Computed values

At the r2SCAN meta-GGA level, Pd₅Ni (C2/m) shows a V/N of 14.4 Å³ per atom.

According to r²SCAN+rVV10, TiLaAs₂ (Fd3̄m) has a V/N of 22.4 Å³ per atom.

At the r2SCAN meta-GGA level, MnW₄Si₂ (I4/mcm) shows a V/N of 14.2 Å³ per atom.

According to r²SCAN+U, Fe₁₇O₂₄ (Pm) has a V/N of 10.9 Å³ per atom.

According to r2SCAN meta-GGA, ZnGeF4 (R-3m) has a V/N of 13.4 Å³ per atom.

According to r²SCAN+rVV10, NbCo₂Te₆ (C2/m) has a V/N of 24.0 Å³ per atom.

At the r2SCAN meta-GGA level, MnTlAs (P4/nmm) shows a V/N of 24.5 Å³ per atom.

At the rev-vdW-DF2 level, PoTeSe (P3̄m1) shows a V/N of 31.8 Å³ per atom.

At the r2SCAN meta-GGA level, MgBeO2 (Pmn21) shows a V/N of 8.2 Å³ per atom.

According to r2SCAN meta-GGA, NbF (Pmmn) has a V/N of 16.0 Å³ per atom.

At the r2SCAN meta-GGA level, ZnTi5N6 (C2/m) shows a V/N of 9.5 Å³ per atom.

According to r2SCAN meta-GGA, Bi6IrO12 (R-3) has a V/N of 15.2 Å³ per atom.

According to r²SCAN+U, V₂ZrO₆ (C2/m) has a V/N of 10.8 Å³ per atom.

According to r²SCAN+rVV10, BaCu2S2 (I4/mmm) has a V/N of 18.8 Å³ per atom. When BaCu2S2 (Pnma) is measured, the volume is 19.51 Å³/atom (diffraction).

According to r2SCAN meta-GGA, Ga₂PtCaO₅ (P1) has a V/N of 12.5 Å³ per atom.

At the r²SCAN+U level, CaNiMoO₆ (P2₁2₁2₁) shows a V/N of 12.3 Å³ per atom.

At the r²SCAN+rVV10 level, MoBiSmO₅ (P1̄) shows a V/N of 14.9 Å³ per atom.

According to r2SCAN meta-GGA, GaBN₂ (P2₁) has a V/N of 9.9 Å³ per atom.

According to r²SCAN+rVV10, VTi₂TeSe₄ (P1̄) has a V/N of 22.0 Å³ per atom.

At the r²SCANh level, VMgO₂ (I4₁/amd) shows a V/N of 9.6 Å³ per atom.

According to HSE06 hybrid DFT, Li₄MnP₂O₄ (P4̄2₁m) has a V/N of 11.9 Å³ per atom.

According to r²SCAN+rVV10, Cu₃Si₂Bi₃ (P2₁/c) has a V/N of 21.1 Å³ per atom.

At the r²SCAN+rVV10 level, Ag₄P₃ (P6/mmm) shows a V/N of 20.6 Å³ per atom.

At the r2SCAN meta-GGA level, Mn2AlGe2 (P4/mmm) shows a V/N of 15.4 Å³ per atom.

At the r2SCAN meta-GGA level, GaMn₂C (P6₃/mmc) shows a V/N of 11.3 Å³ per atom.

At the r²SCAN+rVV10 level, LaMg2AsS5 (P-1) shows a V/N of 20.6 Å³ per atom.

At the r²SCAN+U+rVV10 level, MnBiF₆ (P1̄) shows a V/N of 12.9 Å³ per atom.

According to r²SCAN+U, NaTlRhMo₂O₁₅P₃ (P2₁/m) has a V/N of 13.1 Å³ per atom.

According to r2SCAN meta-GGA, Co₂Mn₂SrGe₃ (P4mm) has a V/N of 17.5 Å³ per atom.

At the r2SCAN meta-GGA level, AlPO₄ (Imma) shows a V/N of 9.0 Å³ per atom. In experiments on AlPO4 (P3121), the volume is 12.86 Å³/atom (diffraction).

At the r2SCAN meta-GGA level, TlPd2TiO5 (Pmma) shows a V/N of 12.7 Å³ per atom.

According to r²SCAN+rVV10, AlSe (P6₃/mmc) (spin-paired calculation) has a V/N of 25.0 Å³ per atom.